Calculations on TiSnS<sub>4</sub> (space group No. 82) (-3% uniaxial strain along [001]) with GW (G0W0@PBE) yield a computed E<sub>gap</sub> of 2.13 eV.

Calculations on defect chalcopyrite CdAl2S4 (space group I-4) with HSE03 yield a computed E<sub>gap</sub> of 3.61 eV. Experiment gives it a band gap of 3.94 eV (single crystal, 85 K, transmittance and reflectance).